DFT results

* orthorhombic magnesium silicon arsenide (space group Pna21): r2SCAN+D3(BJ) computed band gap 1.77 eV; vs experimental value: MgSiAs2 (I-42d): optical gap = 1.83 eV (at an unstated temperature)
* cubic SnHg3S4 (space group P-43m): HSE12 computed band gap 1.21 eV